Computed values

Formula; Symmetry; Method; Result; experiment
C20H22Cl2CuN2O2; P-1, no. 2; r2SCAN+rVV10 shifted to the HSE06 gap; "n_∞ 1.81; high-frequency dielectric constant ε_∞ 3.28; n(589 nm) 1.87; birefringence in the long-wavelength limit 0.477; Δn at 589 nm 0.546; ν_d 18"; -
AlCdSbTe; R3m, no. 160; r2SCAN+rVV10 shifted to the HSE06 gap; "n_∞ 2.95; high-frequency dielectric constant ε_∞ 8.73; n(589 nm) 3.48; birefringence in the long-wavelength limit 0.052; Δn at 589 nm 0.073; energy at which direct absorption first reaches 1 per micrometre 1.87 eV"; -
Cr3SBr4Cl3; P3m1; r2SCAN+U+rVV10 shifted to the HSE06 gap; "n_∞ 2.22; high-frequency dielectric constant ε_∞ 4.91; n(589 nm) 2.37; birefringence in the long-wavelength limit 0.131; Δn at 589 nm 0.176; ν_d 8.3"; -
C6H12N2O8; P21/c; r2SCAN+rVV10 shifted to the HSE06 gap; "n_∞ 1.55; high-frequency dielectric constant ε_∞ 2.40; n(589 nm) 1.56; birefringence in the long-wavelength limit 0.078; Δn at 589 nm 0.082; ν_d 60"; -
Cs3NpRb2S6; C2/m, no. 12; r2SCAN shifted to the HSE06 gap+SOC; "n_∞ 2.16; high-frequency dielectric constant ε_∞ 4.67; n(589 nm) 2.24; birefringence in the long-wavelength limit 0.059; Δn at 589 nm 0.072; energy at which direct absorption first reaches 1 per micrometre 1.73 eV"; -
Cs3AcBi2Se6; C2/m; r2SCAN shifted to the HSE06 gap+SOC; "n_∞ 2.73; high-frequency dielectric constant ε_∞ 7.44; n(589 nm) 3.40; birefringence in the long-wavelength limit 0.194; Δn at 589 nm 0.485; energy at which direct absorption first reaches 1 per micrometre 2.17 eV"; -
KSb2O4H2Te2; R-3; r2SCAN shifted to the HSE06 gap; "n_∞ 3.11; high-frequency dielectric constant ε_∞ 9.70; n(589 nm) 3.01; birefringence in the long-wavelength limit 0.126; Δn at 589 nm 0.124; energy at which direct absorption first reaches 1 per micrometre 1.13 eV"; -
O6SnTiZr; P4_2nm, no. 102; r2SCAN shifted to the HSE06 gap; "n_∞ 2.13; high-frequency dielectric constant ε_∞ 4.53; n(589 nm) 2.19; birefringence in the long-wavelength limit 0.118; Δn at 589 nm 0.123; ν_d 26"; -
HMnO5P; P-1, no. 2; r2SCAN+U shifted to the HSE06 gap; "n_∞ 2.09; high-frequency dielectric constant ε_∞ 4.35; n(589 nm) 2.21; birefringence in the long-wavelength limit 0.080; Δn at 589 nm 0.114; energy at which direct absorption first reaches 1 per micrometre 2.85 eV"; -
K2Li2TiSe4; I-42m; r2SCAN+rVV10 shifted to the HSE06 gap; "n_∞ 1.96; high-frequency dielectric constant ε_∞ 3.82; n(589 nm) 2.07; birefringence in the long-wavelength limit 0.036; Δn at 589 nm 0.051; ν_d 10"; -
CsSnSeS2; P-1; r2SCAN+rVV10 shifted to the HSE06 gap; "n_∞ 2.29; high-frequency dielectric constant ε_∞ 5.25; n(589 nm) 2.45; birefringence in the long-wavelength limit 0.349; Δn at 589 nm 0.480; energy at which direct absorption first reaches 1 per micrometre 2.69 eV"; -
AuCsCu2S2; C2/m, no. 12; r2SCAN+rVV10 shifted to the HSE06 gap; "n_∞ 2.30; high-frequency dielectric constant ε_∞ 5.28; n(589 nm) 2.51; birefringence in the long-wavelength limit 0.377; Δn at 589 nm 0.572; energy at which direct absorption first reaches 1 per micrometre 2.86 eV"; -
C14H8Cl2N4; P2_1/c, no. 14; r2SCAN+rVV10 shifted to the HSE06 gap; "n_∞ 1.87; high-frequency dielectric constant ε_∞ 3.48; n(589 nm) 1.93; birefringence in the long-wavelength limit 0.409; Δn at 589 nm 0.468; ν_d 16"; -
Li2Na2PaSe4; C2/m, no. 12; r2SCAN shifted to the HSE06 gap; "n_∞ 2.12; high-frequency dielectric constant ε_∞ 4.51; n(589 nm) 2.22; birefringence in the long-wavelength limit 0.107; Δn at 589 nm 0.137; energy at which direct absorption first reaches 1 per micrometre 2.66 eV"; -
CoGeLi2O4; Pc, no. 7; r2SCAN+U shifted to the HSE06 gap; "n_∞ 1.75; high-frequency dielectric constant ε_∞ 3.07; n(589 nm) 1.78; birefringence in the long-wavelength limit 0.015; Δn at 589 nm 0.017; ν_d 39"; -
Ag3As2Na2Rb; R-3m, no. 166; r2SCAN+rVV10 shifted to the HSE06 gap; "n_∞ 3.18; high-frequency dielectric constant ε_∞ 10.1; n(589 nm) 3.70; birefringence in the long-wavelength limit 0.254; Δn at 589 nm 0.169; energy at which direct absorption first reaches 1 per micrometre 1.05 eV"; -
CaO3Si; P2_1/c, no. 14; r2SCAN shifted to the HSE06 gap; "n_∞ 1.67; high-frequency dielectric constant ε_∞ 2.79; n(589 nm) 1.68; birefringence in the long-wavelength limit 0.012; Δn at 589 nm 0.012; ν_d 67"; CaO3Si (wollastonite, P-1): refractive index = 1.632 (at 589 nm, single listed value), size of the birefringence = 0.014 (at 589 nm, gamma minus alpha)
KBaMnCl5; C2/c; r2SCAN+U+rVV10 shifted to the HSE06 gap; "n_∞ 1.60; high-frequency dielectric constant ε_∞ 2.56; n(589 nm) 1.62; birefringence in the long-wavelength limit 0.020; Δn at 589 nm 0.021; ν_d 43"; -
LiAg2AsSe4; I-4; r2SCAN+rVV10 shifted to the HSE06 gap; "n_∞ 2.87; high-frequency dielectric constant ε_∞ 8.22; n(589 nm) 3.29; birefringence in the long-wavelength limit 0.003; Δn at 589 nm 0.443; energy at which direct absorption first reaches 1 per micrometre 1.42 eV"; -
ErSeI; Pmmn; r2SCAN+rVV10 shifted to the HSE06 gap; "n_∞ 2.28; high-frequency dielectric constant ε_∞ 5.21; n(589 nm) 2.42; birefringence in the long-wavelength limit 0.099; Δn at 589 nm 0.140; ν_d 12"; -
Na3PrTm2S6; C2/m; r2SCAN shifted to the HSE06 gap; "n_∞ 2.22; high-frequency dielectric constant ε_∞ 4.91; n(589 nm) 2.32; birefringence in the long-wavelength limit 0.119; Δn at 589 nm 0.147; ν_d 15"; -
F6H8MnN2; P6_3mc, no. 186; r2SCAN+U+rVV10 shifted to the HSE06 gap; "n_∞ 1.57; high-frequency dielectric constant ε_∞ 2.46; n(589 nm) 1.59; birefringence in the long-wavelength limit 0.000; Δn at 589 nm 0.000; ν_d 44"; -
Cs4PbMg3F12; R-3m; r2SCAN shifted to the HSE06 gap; "n_∞ 1.54; high-frequency dielectric constant ε_∞ 2.36; n(589 nm) 1.55; birefringence in the long-wavelength limit 0.002; Δn at 589 nm 0.002; ν_d 65"; -
Ba2O6PrRu; C2/m, no. 12; r2SCAN shifted to the HSE06 gap; "n_∞ 2.24; high-frequency dielectric constant ε_∞ 5.02; n(589 nm) 2.37; birefringence in the long-wavelength limit 0.027; Δn at 589 nm 0.049; energy at which direct absorption first reaches 1 per micrometre 2.98 eV"; -
C10H8B2N4F4; C2/m, no. 12; r2SCAN+rVV10 shifted to the HSE06 gap; "n_∞ 1.96; high-frequency dielectric constant ε_∞ 3.84; n(589 nm) 2.39; birefringence in the long-wavelength limit 0.875; Δn at 589 nm 1.724; energy at which direct absorption first reaches 1 per micrometre 2.23 eV"; -
In2Te3; I4_1md, no. 109; r2SCAN+rVV10 shifted to the HSE06 gap; "n_∞ 2.64; high-frequency dielectric constant ε_∞ 6.97; n(589 nm) 3.06; birefringence in the long-wavelength limit 0.010; Δn at 589 nm 0.174; energy at which direct absorption first reaches 1 per micrometre 2.09 eV"; -
F6K2Pt; P-3m1, no. 164; r2SCAN shifted to the HSE06 gap; "n_∞ 1.59; high-frequency dielectric constant ε_∞ 2.51; n(589 nm) 1.60; birefringence in the long-wavelength limit 0.039; Δn at 589 nm 0.041; ν_d 54"; refractive index = 1.5 (powder, at 589 nm, along c, grain immersion in white light)
Hf2N2O; P2_1/m, no. 11; r2SCAN shifted to the HSE06 gap; "n_∞ 2.60; high-frequency dielectric constant ε_∞ 6.76; n(589 nm) 2.76; birefringence in the long-wavelength limit 0.330; Δn at 589 nm 0.467; energy at which direct absorption first reaches 1 per micrometre 2.83 eV"; -
La2S6Tl3Tm; C2/m, no. 12; r2SCAN+rVV10 shifted to the HSE06 gap; "n_∞ 2.55; high-frequency dielectric constant ε_∞ 6.50; n(589 nm) 2.73; birefringence in the long-wavelength limit 0.034; Δn at 589 nm 0.044; energy at which direct absorption first reaches 1 per micrometre 3.23 eV"; -
RbPoS3; P-1; r2SCAN+rVV10 shifted to the HSE06 gap; "n_∞ 2.60; high-frequency dielectric constant ε_∞ 6.74; n(589 nm) 2.95; birefringence in the long-wavelength limit 0.433; Δn at 589 nm 0.711; energy at which direct absorption first reaches 1 per micrometre 1.93 eV"; -
Ag2Br6CeCs; R3, no. 146; r2SCAN+U shifted to the HSE06 gap; "n_∞ 1.88; high-frequency dielectric constant ε_∞ 3.52; n(589 nm) 1.92; birefringence in the long-wavelength limit 0.005; Δn at 589 nm 0.007; ν_d 25"; -
C6H12N2NiO6; P2_1, no. 4; r2SCAN+U+rVV10 shifted to the HSE06 gap; "n_∞ 1.62; high-frequency dielectric constant ε_∞ 2.62; n(589 nm) 1.63; birefringence in the long-wavelength limit 0.097; Δn at 589 nm 0.105; ν_d 58"; -